Simulation summary

| formula | symmetry | case | functional | remark | calculated band-gap energy [eV] | experimental value |
|---|---|---|---|---|---|---|
| V2CSb | P63/mmc | +1.5% biaxial strain in the (0001) plane | HISS+SOC | - | 0.00 | - |
| NiGeO2 | P1 | 2 GPa | HSE06 | - | 0.92 | - |
| Ga2AlB2As5 | Cm | - | HSE06 | - | 1.20 | - |
| BaSrIn4O8 | Pm | at 8 GPa | DD-RSH-CAM | - | 5.08 | - |
| X2-YSO | C2/c | +1.5% biaxial strain in (010), no Poisson relaxation | CAM-B3LYP | - | 9.55 | unstrained Y2SiO5 (C2/c): optical gap = 6.69 eV (8 K) |
| In6GaN7 | R3 | ε_[1-100] = +2.4%, uniaxial | HSE06 | - | 0.63 | - |
| MgAl2SnO6 | P-3m1 | at 1.5 GPa | r²SCANh | - | 1.56 | - |
| Sc2PdAu | P4/mmm | - | PBEsol | - | 0.00 | - |
| ordered Sn0.25Ge0.5Si0.25Se2 | P-4 | +1% (100) biaxial strain | mTASK | - | 2.91 | - |
| Li2TlAsS4 | I-42m | +1% (100) biaxial strain | HSE06 | - | 2.36 | - |
| Si2C3 | C2/m | ε_[100] = +1%, uniaxial | HSE06 | - | 1.96 | - |
| C48H26N20 | P-1 | 3 GPa | HISS | doubtful: the gap is so narrow that the bands may be crossed or inverted | 0.12 | - |